First-principles data

## V$_4$CrRu$_3$ (Pmmm, #47)
r2SCAN meta-GGA results
states at the Fermi level per eV per atom of its element (V 3d): 1.10
states at the Fermi level per eV per atom of its element (Cr 3d): 0.25
states at the Fermi level per eV per atom of its element (Ru 4d): 0.45

## CoNiRh$_2$ (P4/mmm, #123)
r2SCAN meta-GGA results
interband ε2 (3 eV): 15
interband ε2 (5 eV): 5.3

## Mn8Sn2B3 (Pmmn)
r2SCAN meta-GGA results
elastic constant (C11): 223 GPa
elastic constant (C12): 54.3 GPa
elastic constant (C13): 66.2 GPa
elastic constant (C22): 204 GPa
elastic constant (C23): 64.0 GPa
elastic constant (C33): 183 GPa

## YPd4Au2 (I4/mmm)
r2SCAN meta-GGA results
interband ε2 (0.5 eV): 69
interband ε2 (0.75 eV): 56
interband ε2 (1 eV): 42
interband ε2 (1.25 eV): 29
interband ε2 (1.5 eV): 22
interband ε2 (2 eV): 18

## Sr$_2$InSbO$_6$ (P2$_1$/c, #14)
GW (G₀W₀@r²SCAN) results
computed band gap: 4.1 eV
experimental value: optical gap = 4.0 eV (roughly, leaving aside a weak absorption at lower energies, at room temperature, by diffuse reflectance, on a powder)

## PtTeS (P3m1, #156)
r²SCAN+rVV10 results
bulk modulus: 64 GPa

## CsRb$_2$YF$_6$ (C2/m, #12)
r2SCAN meta-GGA results
electron mass (at 15° from a): 0.52 m_e
electron mass (along b): 0.53 m_e
electron mass (at 15° from the normal to the ab plane): 0.60 m_e

## Ba2(ClO2)4·7H2O (C2/c)
r²SCAN + SOC results
valence spin splitting: 0.00 meV
valence spin splitting coefficient α: 0.00 eV Å
conduction spin splitting: 0.00 meV
conduction spin splitting coefficient α: 0.00 eV Å

## V$_5$MoRu$_2$ (I4/mmm, #139)
r2SCAN meta-GGA results
nearest neighbours (V–Mo): 2.60 Å
nearest neighbours (V–Ru): 2.60 Å
nearest neighbours (V–V): 2.60 Å

## Rb$_3$K$_2$PuO$_6$ (C2/m, #12)
r²SCAN+U results
field gradient Vzz (K): 3.92 ×10²¹ V/m²
field gradient's asymmetry (K): 0.08
quadrupole coupling size (K): 5.72 MHz
highest NQR line (K): 2.86 MHz

## La$_3$Ni$_4$Ga$_7$ (C2/m, #12)
r2SCAN meta-GGA results
plasma frequency: 3.02 eV
rms Fermi velocity: 3.38 ×10⁵ m/s
resistivity times mean free path: 19.9 ×10⁻¹⁶ Ω m²
lowest plasma frequency: 2.23 eV
highest plasma frequency: 3.54 eV
resistivity times mean free path along best axis: 15.1 ×10⁻¹⁶ Ω m²

## Zr2NbGe6 (C222)
r2SCAN meta-GGA results
unscreened plasma energy of free electrons: 4.34 eV
least unscreened plasma energy over polarisations: 4.13 eV
lowest plasmon: 18.28 eV
sunlight absorbed by an opaque piece: 42 %
daylight through a 10 nm film: 15 %
width of hyperbolic range: 0.00 eV

## ZrPd$_4$Au$_3$ (I4/mmm, #139)
r2SCAN meta-GGA results
states at the Fermi level per eV per atom of its element (Zr 4d): 0.79
states at the Fermi level per eV per atom of its element (Pd 4d): 0.26
states at the Fermi level per eV per atom of its element (Au 5d): 0.15

## KBCl$_4$ (P2$_1$/m, #11)
HSE06 hybrid DFT results
computed least direct gap: 7.59 eV
computed band gap with spin-orbit coupling: 7.33 eV

## Ba$_2$FeSbS$_5$ (Pnma, #62)
r²SCAN+rVV10 results
gap slope with pressure: -38.6 meV/GPa
computed gap slope with log volume: 1.29 eV
computed least direct gap slope with log volume: 1.25 eV
log moment slope with log volume: 0.13
hydrostatic bulk modulus: 33.4 GPa

## Ti$_2$Fe$_2$CoIrGa$_2$ (P-4m2, #115)
r2SCAN meta-GGA results
electrons per atom (filled shells, Ir 5d): 8.0
band centre from the Fermi level (filled shells, Ir 5d): -3.86 eV
electrons per atom (filled shells, Ga 4s): 1.2
band centre from the Fermi level (filled shells, Ga 4s): -8.00 eV
electrons per atom (filled shells, Ga 4p): 2.6
band centre from the Fermi level (filled shells, Ga 4p): -4.03 eV

## NaCuGa$_2$Se$_4$ (I-4, #82)
r2SCAN meta-GGA results
energy above hull: 54 meV/atom
cohesive energy: 3.34 eV/atom
density: 4.65 g/cm³

## AuGaTe4 (C2/m)
r²SCAN+rVV10 results
states at Fermi level with spin-orbit coupling: 0.35 per eV per atom

## Ba$_2$NiPt$_4$Sb$_3$ (P-4m2, #115)
r2SCAN meta-GGA results
magnetic moment: 0.0 μB/atom

## Zr$_6$CO (R32, #155)
r2SCAN meta-GGA results
reflectance (450 nm): 48 %
reflectance (550 nm): 51 %
reflectance (633 nm): 53 %
reflectance (650 nm): 53 %

## C8H12N6NiO2S2 (P21/c)
r²SCAN+rVV10 shifted to the HSE06 gap results
refractive index at 589 nm (nearly perpendicular to the bc plane): 1.57
refractive index at 589 nm (along b): 1.68
refractive index at 589 nm (at 10° from c): 1.73

## InCrBr$_4$ (Cccm, #66)
HSE06 hybrid DFT results
computed band gap: 0.0 eV

## Zr5Bi4 (I4/m)
r²SCAN+rVV10 results
magnetisation: 0.13 T
spin polarisation at Fermi level: -23 %

## CaIrO3 (R-3c)
r2SCAN meta-GGA results
nearest neighbours (Ir–O): 2.01 Å
nearest neighbours (Ca–O): 2.25 Å

## VFeRuGe (F-43m, #216)
r2SCAN meta-GGA results
permittivity at 633 nm (ε1): 7.1
permittivity at 633 nm (ε2): 28

## RuRhAlSi (F-43m, #216)
r2SCAN meta-GGA results
mean Bader basin volume (Ru): 18.1 Å³
mean Bader basin volume (Rh): 17.8 Å³
mean Bader basin volume (Al): 4.4 Å³
mean Bader basin volume (Si): 10.6 Å³

## ordered K$_2$AgAs$_{0.5}$P$_{0.5}$ (Amm2, #38)
r²SCAN+rVV10 results
mean Bader charge (K): 0.74 e
mean Bader charge (Ag): -0.24 e
mean Bader charge (As): -1.24 e
mean Bader charge (P): -1.26 e

## Ca$_4$Ta$_2$O$_9$ (P6$_3$/m, #176)
r2SCAN meta-GGA results
electrons per atom (filled shells, Ta 5d): 2.4
band centre from the valence band top (filled shells, Ta 5d): -2.94 eV
electrons per atom (filled shells, O 2p): 5.1
band centre from the valence band top (filled shells, O 2p): -1.56 eV

## ZrNi$_6$Ga$_6$ (Immm, #71)
r2SCAN meta-GGA results
mean Bader basin volume (Zr): 14.0 Å³
mean Bader basin volume (Ni): 12.2 Å³
mean Bader basin volume (Ga): 13.7 Å³

## Ca$_6$Pt$_5$Au (Immm, #71)
r2SCAN meta-GGA results
interband ε2 (0.5 eV): 15
interband ε2 (0.75 eV): 22
interband ε2 (1 eV): 38
interband ε2 (1.25 eV): 52
interband ε2 (1.5 eV): 39
interband ε2 (2 eV): 14

## EuSbO$_2$I (Cmcm, #63)
r2SCAN meta-GGA results
site moments (Eu): 6.75 μB

## Mo2RuPd (I4/mmm)
r2SCAN meta-GGA results
mean Bader basin volume (Mo): 13.7 Å³
mean Bader basin volume (Ru): 15.8 Å³
mean Bader basin volume (Pd): 15.6 Å³